DFT results

Q: What does GLLB-SC give for Cd2MgPAs(11-20) in P3m1, no. 156 (film thickness 6.3 Å)?
A: The calculated Eg^dir is 0.844 eV.

Q: What does HSE06@PBE give for the (010) surface of CaF2 in Pmc21 (4.2 Å film)?
A: The ionization potential (IP) is 10.36 eV.
In the lab, CaF2 (Fm-3m) shows an ionisation energy of 11.96 eV (printed as work function, Fermi energy plus half the gap).

Task: estimate the HSE06 hybrid DFT result for zinc-blende indium antimonide in F-43m, no. 216.
Answer: calculated energy band gap 0.24 eV
Measurements on InSb (F-43m) find a band gap of 0.18 eV (zincblende, 298 K).

Q: What does DFT (PBE) give for Hf2CN in P4/mmm, no. 123 (remark: doubtful: it includes the strain energy of another functional's geometry)?
A: The mixing enthalpy with respect to Fm-3m HfC and Fm-3m HfN is -68.11 meV atom⁻¹.

Q: What does DFT (PBE) give for the (11-20) surface of Li3ZnSn in R3m (4.6 Å film)?
A: The DOS near EF (about ±0.2 eV) is 0.260 states/eV per atom.

Q: What does r2SCAN meta-GGA give for the (100) surface of Ta2Ga3 in P4/m (22.1 Å film) (remark: doubtful: it includes the strain energy of another functional's geometry)?
A: The specific surface energy is 1.92 J m⁻².

Q: What does MACE-MPA-0 (machine-learned potential) give for Mn2Sb in P4/nmm (remark: not the ground state)?
A: The mean atomic volume is 16.7 Å^3/atom.
When Mn2Sb (P4/nmm) is measured, the volume is 18.17 Å³/atom (diffraction).

Task: estimate the PET-OMat-S (machine-learned potential) result for a neutral Cd vacancy (site 3 of 3) in Cd5ZnSe6 in R3 (24-atom cell, from the pure elements).
Answer: defect formation enthalpy ΔHf 3.25 eV

Q: What does DFT-LDA give for anti-CdCl2-type cesium oxide(11-20) in R-3m, no. 166 (film thickness 10.3 Å)?
A: The ionization potential (IP) is 2.57 eV.

Task: estimate the DFT (PBE) result for Al3SbAs2(11-20) in P3m1, no. 156 (film thickness 4.2 Å).
Answer: average nearest-neighbor distance 2.461 angstrom, z_max − z_min of the slab's atomic positions 2.997 angstrom and separation of the closest pair of atoms 2.417 angstrom

Q: What does r2SCAN meta-GGA give for AlInNSb in P3m1, no. 156?
A: The DOS near EF (about ±0.2 eV) is 0.189 states/eV per atom.

Task: estimate the r2SCAN+D3(BJ)+SOC result for Zn4CdMgO5Cl in P1, no. 1 (widely separated impurity pair) (remark: doubtful: it includes the strain energy of another functional's geometry).
Answer: energy of the pair relative to the two isolated defects 0.067 eV

Task: estimate the DFT (PBEsol) result for a thin film exposing the (0001) face of PbTi3 (thickness ≈ 10 Å, Sn substituted for the outermost Pb).
Answer: vacuum work function 4.31 eV

Q: What does rev-vdW-DF2 give for an isolated sheet of SiH in P-3m1, no. 164 (2-layer-thick film)?
A: The electron affinity (EA) is 3.20 eV.

Task: estimate the DFT (PBEsol) result for an isolated sheet of Bi6Sb2SeS11 (remark: doubtful).
Answer: electron affinity (EA) 5.33 eV

Q: What does DFT-LDA give for an isolated sheet of GeSe (germanium selenide)?
A: The electron affinity (EA) is 3.65 eV.